Compound  Symmetry  System  Functional  Remark  Isotropic aggregate V_P [km/s]  Polycrystalline transverse sound velocity [km/s]  Debye temperature from elastic constants [K]  measured
γ′-TaCo3  -  -  PET-OMat-S (machine-learned potential)  -  5.581  3.113  450.5  -
ZrCo2  Fd-3m  -  EAM (force field)  -  5.451  2.771  384.7  Debye temperature 420 K (from elastic constants)
coloradoite (mercury telluride)  -  -  GGA-PBE  -  2.646  1.327  133.3  longitudinal speed of sound 2.76 km/s (298 K), Debye temperature 143 K (zincblende, T → 0 limit, from elastic constants, ultrasonic pulse superposition)
Zr4C3N  Pm-3m  -  MACE-MPA-0 (machine-learned potential)  -  8.837  5.327  748.1  -
Pb2ZrTaO6  Fm-3m  -  MACE-MPA-0 (machine-learned potential)  -  4.975  2.449  337.5  -
Sr2TiSnO6  Fm-3m  on the lattice of Ba2TiSnO6  MACE-MPA-0 (machine-learned potential)  -  6.502  3.849  529.6  -
germanium  P43212  -  GFN1-xTB (tight binding)  -  4.495  2.647  310.0  Ge (Fd-3m): longitudinal speed of sound 5.41 km/s, transverse speed of sound 3.1 km/s (293 K), Debye temperature 366 K (calorimetric, low-temperature limit)
B2 TiCo  Pm-3m  -  GGA-PBE  -  6.144  3.169  446.5  Debye temperature 400 K (from elastic constants, quoted from Siethoff)
CeO  Fm-3m  -  MACE-MPA-0 (machine-learned potential)  -  5.739  2.880  385.8  -
SiSb2  Pa-3  -  PET-OMAD-S (machine-learned potential)  -  3.738  1.764  204.1  -
VMn  Pm-3m  -  PET-OMat-S (machine-learned potential)  -  7.114  3.942  573.5  -
B3 aluminum arsenide  -  -  GGA-PBEsol  -  5.814  3.263  380.3  longitudinal speed of sound 5.7 km/s (approximate, derived from GaAs/AlAs superlattice line frequencies with elastic model, along growth axis, Raman folded acoustic phonons), Debye temperature 417 K (cubic, 300 K)
cubic magnesium germanide  -  -  GGA-PBEsol  -  5.982  3.760  443.7  Debye temperature 363 K
cubic zirconium oxysulfide  -  -  PET-OMAD-S (machine-learned potential)  -  6.368  3.196  430.7  -
MgCr2Te4  Fd-3m  at 5 GPa  CHGNet 0.3.0 (machine-learned potential)  -  4.482  0.713  81.99  -
κ-Fe3AlC  Pm-3m  -  MACE-MPA-0 (machine-learned potential)  -  7.559  4.258  643.9  -
ordered Zn2Sn0.5Si0.5O4  F-43m  -  SevenNet-0+D3(BJ) (machine-learned potential)  -  6.188  2.704  410.4  -
LiBaH3  Pm-3m  -  PET-MAD-S 1.6 (machine-learned potential)  -  4.869  3.304  460.0  -
ordered CdSe0.25S0.75  P-43m  -  PET-OMat-S (machine-learned potential)  -  3.917  1.902  211.9  -
L12 TiRh3  -  -  MACE-MPA-0 (machine-learned potential)  -  6.036  3.320  452.7  Debye temperature 526 K (calorimetric)
ordered ZnSe0.5Te0.5  P3m1  -  GGA-PBE  -  3.913  2.122  236.8  -
sulvanite-type copper tantalum sulfide  P-43m  -  PET-OMAD-S (machine-learned potential)  -  3.795  2.177  265.0  -
rock-salt InN  Fm-3m  -  CHGNet 0.3.0 (machine-learned potential)  -  4.230  2.063  291.9  InN (wurtzite, P63mc): Debye temperature 660 K (calorimetric, calorimetry)
CuAu-ordered In0.5Ga0.5Sb  -  -  LDA  doubtful: the k-mesh, or the interpolation on it, may be too coarse  3.771  2.030  215.5  -